Within r2SCAN, a (211) slab of Pb₂Mg₃Na₂ [Ibam, No. 72] is found to have a surface formation energy of 0.5 J m⁻².
Mg2FeO2(BO3) [Pbam] was studied in r2SCAN+U, where its bulk modulus equals 168 GPa.
Within r2SCAN+rVV10, B₂H₂F₈ [C2/m, No. 12] is found to have a magnetic moment of 0.0 μB per atom.
Within r2SCAN, RbCeHgO3 [Amm2] is found to have an E_f of -2.3 eV atom⁻¹.
RhCu₂O₂F [P1̄, No. 2] was studied in r2SCAN+U, where its E_f equals -1.0 eV atom⁻¹.
Within r2SCAN, ScLi₃P₂ [Ia3̄, No. 206] (spin-unpolarized) is found to have a calculated smallest valence-to-conduction band separation at the same k-point of 2.02 eV.
Within r2SCAN, a (112) slab of RuCoVSi [P4/nmm, No. 129] is found to have a surface formation energy of 2.3 J m⁻².
skutterudite IrAs₃ was studied in r2SCAN+rVV10, where its volume per atom equals 19 Å^3/atom. Experimentally, IrAs3 (Im-3) has a volume of 18.97 Å³/atom (diffraction).
NbWS5 [P-1] was studied in r2SCAN+rVV10, where its ρ equals 5.40 g/cm³, its energy above the lowest-energy combination of other phases equals 43 meV per atom and its atomization energy per atom equals 5.27 eV atom⁻¹.
Ag₂Ge₂RuS₅ [P1, No. 1] was studied in r2SCAN+rVV10, where its calculated energy gap equals 0.0 eV.
Within r2SCAN, MnB₃ [C2/m, No. 12] is found to have a volume per atom of 7 Å^3/atom.
SrBiNbO5 [P4/mmm] was studied in r2SCAN, where its magnetic moment equals 0.0 μB per atom.
RhLi₈S₆ [R3̄, No. 148] was studied in r2SCAN, where its shear modulus of elasticity equals 26 GPa and its modulus of elasticity in tension equals 66 GPa.
Mg₂TiCN₄ [P2/c, No. 13] was studied in r2SCAN+rVV10, where its E_f equals -1.2 eV atom⁻¹.
Within r2SCAN+rVV10, PdGeAs₂ [Pbcn, No. 60] (spin-unpolarized) is found to have an E_f of -0.2 eV atom⁻¹.
Within r2SCAN, SrSc2SiO6 [Pnma] is found to have a volume per atom of 13 Å^3/atom.